EAM (force field) gives B2 TiCo (remark: without LO-TO splitting) a top optical phonon of 269 cm-1.
LDA predicts that cubic CuO in Fm-3m, cubic has a volume of 9 Å³/atom. In the lab, CuO (C2/c) shows a volume of 10.11 Å³/atom (diffraction).
vdW-DF predicts that a freestanding sheet of GeBiSbS4 (uniaxial strain εyy = +1%, y in-plane and ⊥ shortest lattice vector) has an energy relative to the unstrained cell of 0.466 meV/atom and a uniaxial stress, positive in tension of 0.716 N/m.
r2SCAN predicts that tetragonal ordered In0.75Ga0.25Te in I422, tetragonal has a volume of 32 Å³/atom.
GW (G0W0 from LDA) gives trigonal HfSSe in P3m1, trigonal (+1% (0001) biaxial strain) a computed band gap of 1.3 eV.
PBE0 predicts that monoclinic Sn5O6 in P21/c, monoclinic has a computed band gap of 3.1 eV.
r²SCAN+rVV10 gives AlB2N3 in Fmm2 (at 2 GPa) a lowest optical phonon at the zone centre (negative if imaginary) of -98.76 cm⁻¹.
r2SCAN predicts that SiSn in R-3m has a lowest optical phonon at the zone centre (negative if imaginary) of 57.00 cm⁻¹.
CHGNet 0.3.0 (machine-learned potential) predicts that cubic BaSrTi2O6 in Fm-3m, cubic (under uniaxial strain of -3% in the [001] direction) has an energy relative to the unstrained cell of 8.159 meV/atom and a uniaxial stress, positive in tension of -7.339 GPa.
SevenNet-l3i5 (machine-learned potential) predicts that Ba2TiCrO6 in P4/mmm has a bulk modulus of 152 GPa.
rev-vdW-DF2 gives monoclinic TaMoSe4 in P2/m, monoclinic (pressure: 1 GPa) a computed band gap of 0.0 eV.
PBE+D3(BJ) gives rhombohedral ordered GaTe0.5Se0.5 in R3m, rhombohedral a volume of 27 Å³/atom.
r2SCAN predicts that Ti8Si5Ge3 in P2/m (+3% biaxial strain in the (001) plane) has a computed band gap of 0.0 eV.
MACE-MPA-0 (machine-learned potential) predicts that tetragonal In2GaAlSb4 in P-4m2, tetragonal (under uniaxial strain of +1% in the [001] direction) has a volume of 33 Å³/atom.
PBEsol predicts that ilmenite-type LiAsO3 in R-3 (remark: doubtful) has a hole mass (harmonic mean over directions) of 3.089 m_e.
LDA predicts that Sr3ZrHfTiO9 in Amm2 (-0.75% biaxial strain in the (100) plane) has a mean electron mass of 0.62 m_e.
SevenNet-l3i5 (machine-learned potential) gives orthorhombic Zr3SiO8 in Pmmm, orthorhombic a volume of 11 Å³/atom.
r2SCAN predicts that double perovskite Ba2ZnMoO6 has a computed smallest direct gap of 2.707 eV.
PBEsol gives SiC in Pmm2 (+4.5% biaxial strain in the (100) plane) a lattice constant a of 2.719 Å, a lattice constant b of 10.44 Å, a lattice constant c of 4.723 Å, a density of 2.979 g/cm³, a mean distance to the nearest neighbour of 1.809 Å and a shortest distance from Si to its first shell of neighbours of 1.832 Å. In the lab, unstrained SiC (6H, P63mc) shows a density of 3.21 g/cm³ (calculated from cell, X-ray).
LDA gives trigonal In6N2As3Sb in P3m1, trigonal (under uniaxial strain of -1% in the [11-20] direction) a lattice constant a of 4.030 Å, a lattice constant c of 20.41 Å, a density of 6.200 g/cm³, a mean distance to the nearest neighbour of 2.389 Å, a shortest distance from In to its first shell of neighbours of 2.123 Å and a longest distance from In to its first shell of neighbours of 2.621 Å.
LAK gives orthorhombic KCNS (remark: doubtful) a mean electron mass of 1.19 m_e.
r2SCAN predicts that hexagonal ScN in P63/mmc, hexagonal (initial structure: NiAs type) (remark: doubtful: it includes the strain energy of another functional's geometry) has an energy relative to the rocksalt structure of 348.7 meV/atom.
MACE-MPA-0 (machine-learned potential) gives trigonal PbSiGe2 in P3m1, trigonal a lowest optical phonon at the zone centre (negative if imaginary) of 22.84 cm⁻¹.
PBEsol predicts that hcp K in P63/mmc has a bulk modulus of 4 GPa. In experiments on K (Im-3m), the bulk modulus is 3.2 GPa (300 K).